crystal, space group, functional, result, lab value
LaPt2SnSb, "P4/nmm, tetragonal", DFT-r2SCAN, electron occupation of the 5s subshell per tin atom 1.4; centroid of the occupied Sn 5s PDOS (EF = 0) -8.02 eV; electron occupation of the 5p subshell per tin atom 2.7; centroid of the occupied Sn 5p PDOS (EF = 0) -3.61 eV; electron occupation of the 5s subshell per antimony atom 1.5; centroid of the occupied Sb 5s PDOS (EF = 0) -10.39 eV, -
Mo2IrB2, Pnnm, DFT-r2SCAN, volume per atom 11.2 Å³/atom, volume 11.20 Å³/atom (diffraction)
MgAgGa, "P-62m, hexagonal", DFT-r2SCAN, density of states at the Fermi level 0.27 per eV per atom, -
HfTaMnFe, "P4mm, tetragonal", DFT-r2SCAN, electron occupation of the 3d subshell per iron atom 6.9; centroid of the occupied Fe 3d PDOS (EF = 0) -1.77 eV, -
Rh3Pd2B2, "C2/m, monoclinic", DFT-r2SCAN, single-crystal elastic constant C46 13.2 GPa, -
SrSe2, "C2/c, monoclinic", r2SCAN+rVV10, dE_g/dP -17.0 meV/GPa; theoretical V(dE_g/dV) 0.67 eV; theoretical V(∂Eg^dir/∂V) 0.78 eV; incompressibility K 39.4 GPa, -
K4TlBr5, "I4/m, tetragonal", DFT-HSE06, theoretical VBM–CBM gap 4.53 eV, -
CaLaCu10, Pmmm, DFT-r2SCAN, absorptive part of the interband relative permittivity at 0.5 eV 116; absorptive part of the interband relative permittivity at 0.75 eV 58; absorptive part of the interband relative permittivity at 1 eV 35; absorptive part of the interband relative permittivity at 1.25 eV 21; absorptive part of the interband relative permittivity at 1.5 eV 13; absorptive part of the interband relative permittivity at 2 eV 9.4, -